DFT results

PBEsol predicts that the AlIn2As2Sb (010) surface (space group Cm) (thickness t = 8.6 Å) has an EA of 3.95 eV.
LDA gives the La2MgO4 (110) surface (space group Cmce) (thickness t = 10.0 Å) an EA of 1.91 eV.
r2SCAN+D3(BJ) predicts that a two-dimensional (2D) nanosheet of TiZr2S4Se2 (space group Cm) (number of layers: 1) (remark: doubtful) has an EA of 5.44 eV.
PBEsol predicts that the TlRuF6 (11-20) surface (space group R-3m) (thickness t = 3.9 Å) has an EA of 6.42 eV.
TASK predicts that the (101) surface of CuAlSe2 (space group P42/m) (16.7 Å film) has an EA of 2.85 eV.
LDA predicts that the Cd2SrK2O4 (010) surface (space group C2/m) (thickness t = 3.7 Å) has an EA of 2.04 eV.
rVV10 gives a two-dimensional (2D) nanosheet of MgPSe3 (space group R-3) (number of layers: 1) an EA of 4.11 eV.
N12-SX predicts that a sheet of ZrSe2 (space group R-3m) (4 layers) has an EA of 4.96 eV. In experiments on ZrSe2 (P-3m1), the electron affinity is 5.02 eV ((001) face, photoemission threshold minus known band gap).
PBEsol gives the ordered MgSn0.5Si0.5As2 (100) surface (space group I-4) (thickness t = 6.0 Å) an EA of 4.07 eV.
HSEsol+SOC predicts that the Bi2AgS3F (010) surface (space group P21/m) (thickness t = 7.9 Å) has an EA of 4.25 eV.
LDA predicts that the (001) facet of lanthanum vanadate (LaVO4) (space group I41/a) (thickness t = 5.9 Å) has an EA of 3.76 eV.
r2SCAN+D3(BJ) predicts that the AlTlFr2F6 (110) surface (space group Fm-3m) (thickness t = 6.4 Å) has an EA of 1.42 eV.
HISS+SOC gives the (100) surface of LiAg3Cl4 (space group I-42m) (8.7 Å film) an EA of 4.51 eV.
PBEsol gives the ordered Ge0.5Si0.5O2 (001) surface (space group P-421m) (thickness t = 5.6 Å) an EA of 5.12 eV.
r²SCAN gives the (101) surface of MgIn2Po4 (space group I-42m) (11.4 Å film) an EA of 4.24 eV.
r²SCAN gives the MnLiKCl6 (11-20) surface (space group P312) (thickness t = 6.2 Å) an EA of 6.41 eV.